DFT results

ZnSe [P63mc], on the lattice of ZnS by revPBE+D3(BJ) (remark: without LO-TO splitting) => top zone-centre optical mode 293 cm-1; vs lab value: unstrained ZnSe (zinc blende, F-43m): highest zone-centre phonon = 205 cm⁻¹ (powder, 300 K, Raman scattering)
A-type Y2O3 [P-3m1] by PBEsol => static relative permittivity 19.3; vs lab value: Y2O3 (Ia-3): static permittivity = 15 (gate dielectric)
In2N5Sc2Y [Immm, orthorhombic], (100) biaxial strain, ε = +2% by PBE => me* 0.40 m_0
Fe5Ni3 [Cmmm] by r2SCAN => computed energy gap 0.00 eV